First-principles data

PBEsol gives Sn2PbSiO8 in C2/m, no. 12 an atomic volume of 11.4 Å^3/atom. PBEsol predicts that SrPtZnAl2 in I4mm, no. 107 has an atomic volume of 19.9 Å^3/atom. PET-OMat-S (machine-learned potential) predicts that Ba3Hf2O7 in I4/mmm (-1.5% biaxial strain in the (100) plane) has an atomic volume of 15.8 Å^3/atom. OFR2 gives Mg3Sb2O8 in R-3m, no. 166 an atomic volume of 11.9 Å^3/atom. LDA predicts that Si4Ge3Sn in P3m1 has an atomic volume of 22.2 Å^3/atom. PBEsol gives CSi7 in R3, no. 146 an atomic volume of 15.6 Å^3/atom. SevenNet-l3i5 (machine-learned potential) predicts that CoCuSn8 in C222, no. 21 has an atomic volume of 23.7 Å^3/atom. r2SCAN gives CuZn2GaTe4 in I-42m, no. 121 an atomic volume of 27.9 Å^3/atom. EAM (force field) gives Fe6Co4NiPd in C2/m, no. 12 (remark: doubtful: it relaxed to a cell whose proportions differ from the given one's by over 8%) an atomic volume of 11.7 Å^3/atom. PBEsol gives WHfO4 in Imm2, no. 44 an atomic volume of 19.6 Å^3/atom. vdW-DF-cx predicts that LaPtP in I4_1md, no. 109 has an atomic volume of 21.0 Å^3/atom. LDA gives InAu2ZnAl in P3m1, no. 156 an atomic volume of 18.4 Å^3/atom. LDA predicts that BaYCu2Ge2 in P-3m1, no. 164 has an atomic volume of 20.8 Å^3/atom. PET-OMAD-S (machine-learned potential) predicts that L12 ZrRh3 has an atomic volume of 14.8 Å^3/atom. Experiment gives it a volume of 15.14 Å³/atom (diffraction). r2SCAN+D4 gives 15R-ZnS an atomic volume of 19.4 Å^3/atom. As measured, it has a volume of 19.85 Å³/atom (15-layer polytype, diffraction). PET-OMat-S+D3(BJ) (machine-learned potential) predicts that Hf2SnSSe5 in Cm, no. 8 (+1% axial strain in the [010] direction) has an atomic volume of 24.7 Å^3/atom. HSE06 gives V3Mo5 in P4/mmm an atomic volume of 14.4 Å^3/atom. r2SCAN gives TaRuP in F-43m, no. 216 an atomic volume of 16.5 Å^3/atom. PBEsol predicts that Sn4PbGeSi2 in Cm, no. 8 has an atomic volume of 29.6 Å^3/atom. PBEsol gives Ti2TaSi6 in C222, no. 21 an atomic volume of 14.0 Å^3/atom. r2SCAN+rVV10 gives ZnFeSb in P4/nmm, no. 129 (remark: doubtful: a missing or small moment may come from starting with too little spin, or none) an atomic volume of 16.1 Å^3/atom. PET-OMat-S (machine-learned potential) predicts that wolframite-type InVO4 in P2/c, no. 13 (+0.75% equibiaxial strain in (100)) has an atomic volume of 11.6 Å^3/atom. Experimentally, unstrained InVO4 (Cmcm) has a volume of 13.53 Å³/atom (diffraction). MACE-MPA-0 (machine-learned potential) gives CaTlSbBr2Cl4 in C2, no. 5 (+1.5% axial strain in the [001] direction) an atomic volume of 36.9 Å^3/atom. r2SCAN predicts that ordered Zn0.5Cd0.5Ti2O5 in Amm2, no. 38 has an atomic volume of 13.8 Å^3/atom.